r2SCAN run on Ba3P2O2Se6 [P-3m1, trigonal], (0001) plane strained biaxially by -0.75% finished: volume = 27.8 Å³ per atom
PET-MAD-S 1.6 (machine-learned potential) run on In2GaAsBi2 [Imm2, orthorhombic] finished: volume = 32.6 Å³ per atom
PET-OMAD-S (machine-learned potential) run on BaCdIn3 [I4mm, tetragonal] finished: volume = 28.4 Å³ per atom
PBEsol run on MnCu2Sb [Fm-3m, cubic] finished: volume = 14.8 Å³ per atom
TM run on La2NiC2 [I4/mmm, tetragonal] finished: volume = 18.3 Å³ per atom
PBEsol run on ZrPd2Ga [Fm-3m] finished: volume = 16.2 Å³ per atom
HSE03 run on ordered Sr0.5Ca0.5N2 [C2, monoclinic] finished: volume = 14.2 Å³ per atom
r2SCAN+rVV10 run on Ni2CuAl3 [Cmmm, orthorhombic] finished: volume = 12.0 Å³ per atom
PET-MAD-S 1.6 (machine-learned potential) run on Fr2KTl3Cl6 [Amm2, orthorhombic] finished: volume = 37.5 Å³ per atom
r2SCAN run on antiperovskite La3AlC finished: volume = 28.4 Å³ per atom
HSE06 run on Li5H4F [R-3m, rhombohedral] finished: volume = 8.0 Å³ per atom
WC run on LaPtCu2 [R3m, rhombohedral] finished: volume = 18.8 Å³ per atom
r2SCAN run on Pt3Sn2Pb [R32] finished: volume = 20.9 Å³ per atom
PBEsol run on In8P7As [F-43m] finished: volume = 25.7 Å³ per atom
rev-vdW-DF2 run on Li2CdSiSe4 [I-4, tetragonal] finished: volume = 24.6 Å³ per atom
SevenNet-l3i5 (machine-learned potential) run on Mg3MnO4 [Pm-3m, cubic] finished: volume = 10.2 Å³ per atom
r2SCAN run on Li7TaO6 [R3, rhombohedral] finished: volume = 9.1 Å³ per atom
r2SCAN run on B35 FeGe, uniaxial strain ∥ [1-100]: -2.4% finished: volume = 14.6 Å³ per atom; vs measured: unstrained FeGe (P213): volume = 12.89 Å³/atom (diffraction)
r2SCAN run on Hf3NbCN3 [P3m1, trigonal] finished: volume = 11.6 Å³ per atom
AM05 run on ZrNi3Si2 [P6/mmm, hexagonal] (remark: doubtful) finished: volume = 12.7 Å³ per atom
PET-OMat-S (machine-learned potential) run on Ru2Cu [R32, rhombohedral] finished: volume = 13.3 Å³ per atom
PBEsol run on RbOsF6 [R-3m, rhombohedral] finished: volume = 16.9 Å³ per atom
PET-OMat-S (machine-learned potential) run on Cd3Hg3Se5Te [P3m1, trigonal], (10-10) plane strained biaxially by -1.5% finished: volume = 30.9 Å³ per atom
HISS run on Sr3PBr3 [Pm-3m, cubic] finished: volume = 33.8 Å³ per atom
HSE03 run on RbCuS [P6_3/mmc, hexagonal] finished: volume = 23.8 Å³ per atom
rSCAN run on BaRhNiGa2 [I-4m2, tetragonal] finished: volume = 20.8 Å³ per atom
r2SCAN run on ZrTaSi [P4/nmm, tetragonal] finished: volume = 18.1 Å³ per atom
N12 run on ordered In0.25Ga0.25Al0.5N [P-42m, tetragonal] finished: volume = 11.6 Å³ per atom
r2SCAN run on BaAuIn5 [P4/mmm, tetragonal] finished: volume = 27.5 Å³ per atom
PET-OMat-S (machine-learned potential) run on Cu3PSSe3 [Cm, monoclinic] finished: volume = 20.1 Å³ per atom
Stillinger-Weber (force field) run on ordered Hg0.5Zn0.5Se0.5S0.5 [Cc, monoclinic], uniaxial strain ∥ [010]: -2.4% finished: volume = 23.7 Å³ per atom
PBEsol run on Zn3Cd3Se2Te4 [P3m1, trigonal] finished: volume = 29.0 Å³ per atom